Calculated properties

Zn5Se4Te in R3m by PET-OMAD-S (machine-learned potential) => compression modulus 58 GPa
AsSeCl in P3m1 by SG4 => calculated smallest direct gap 1.262 eV
H5NBr2 in Imm2, at 6 GPa by SCAN => calculated band gap 5.39 eV
ZrIrZnIn in F-43m, -1% uniaxial strain along [110] by WC => D(E) averaged from about 0.2 eV below to about 0.2 eV above EF 0.235 states/eV per atom, Fermi velocity averaged over the Fermi surface 2.694 10⁵ m/s
SrNiCuGa in R3m by HSE03 (remark: without LO-TO splitting) => maximum zone-center phonon frequency (no LO-TO splitting) 225 1/cm
hcp Fe, +1.5% biaxial strain in the (11-20) plane by DFT-r2SCAN => strain perpendicular to the (11-20) plane -0.858 %
SrLaPS in R3m by AM05 => calculated smallest direct gap 1.059 eV
TmBi2O4Br in P4/mmm, -0.75% biaxial strain in the (001) plane by DFT-r2SCAN => magnetic moment 0.25 μ_B/atom
Zn2Cd3S3Se2 in R3m by DFT-PBEsol => electron effective mass m* 0.09 mₑ
VCl3 in R-3c by PET-OMat-S (machine-learned potential) => volume per atom 21.8 Å3/atom; vs experiment: VCl3 (R-3): volume = 22.62 Å³/atom (diffraction)
NiAgCu2 in P4mm by MACE-MPA-0 (machine-learned potential) (remark: without LO-TO splitting) => maximum zone-center phonon frequency (no LO-TO splitting) 227 1/cm
AgMg2AlO4 in I-42m by r²SCAN+rVV10 => direction-averaged hole mass mh (harmonic mean) 1.930 mₑ
CsGeTeS2 in P1 by DFT-r2SCAN => mean clamped-ion dielectric constant 4.982, isotropically averaged refractive index n(λ → ∞) 2.232
SrCuSeF in P4/nmm, -1% uniaxial strain along [110] by DFT-HSE06 => unit-cell parameter a 4.057 Å, cell parameter along the c axis 8.927 Å, mass per unit volume 5.631 g cm⁻³, mean NN distance 2.504 Å, shortest F nearest-neighbour distance 2.479 Å, maximum first-shell F–neighbour separation r_max 2.479 Å; vs experiment: unstrained SrCuSeF (P4/nmm): a = 4.063, c = 8.842 Å (diffraction)
CaCdF4 in Pmmn, 2 + 2 superlattice by DFT-HSE06 => calculated band gap 6.49 eV
ZnVGe in P4/nmm by DFT-r2SCAN => volume per atom 14.9 Å3/atom
KRb2TlCl6 in R-3 by DFT-r2SCAN => electron effective mass m* 0.92 mₑ
Nb4Co in I4/m, on the lattice of Nb4Rh by DFT-HSE06 => calculated band gap 0.00 eV
Cu2InAlSe4 in I-4, +1.5% biaxial strain in the (001) plane, other dimensions held by SevenNet-l3i5+D3(BJ) (machine-learned potential) => strain energy 4.491 meV/atom, average in-plane stress (tensile positive) 2.028 GPa
HfZrSnSe6 in R3 by revTPSS (remark: doubtful: it includes the strain energy of another functional's geometry) => E_mix (ref. HfSn2Se6 and HfZr2Se6, both R-3) 23.10 meV/atom
TiV3C4 in Pmm2 by v2-sregTM => D(E) averaged from about 0.2 eV below to about 0.2 eV above EF 0.559 states/eV per atom
CaAgAs in F-43m by PET-OMAD-S (machine-learned potential) => formation energy -0.60 eV/atom
Co3Ag2Ni3 in P3m1 by DFT-PBEsol => D(E) averaged from about 0.2 eV below to about 0.2 eV above EF 1.063 states/eV per atom, spin polarization ratio near the Fermi energy -68.18 %, G_VRH 66.52 GPa, E_Hill 178.5 GPa, elastic constant C11 320.3 GPa, elastic constant C12 159.4 GPa
MgCd2Zn2Se5 in R3m by PET-MAD-S 1.6 (machine-learned potential) => compression modulus 52 GPa